First-principles data

Crystal	Space group	Functional	Result	measured
Hg2BaAs2	I4_1/amd	r2SCAN	D_calc 6.98 g/cm^3; signed distance to the hull of all other phases (positive above) -15 meV atom⁻¹; cohesive energy 2.35 eV atom⁻¹	-
NbZr4Mg3N8	R-3m	r2SCAN, for the best-conducting or the mean polarisation	lowest plasmon excitation energy (polarization-averaged or polarized along the best-conducting direction) 2.06 eV	-
Ca3Ti2O7	Pbcn	DD-r2SCANH	computed electronic band gap 4.84 eV	Ca3Ti2O7 (Cmc21): band gap = 3.94 eV (single crystal, 300 K, optical absorption)
weberite-type TaLa3O7 (101) surface	-	r2SCAN	E_vac − E_VBM 5.88 eV	-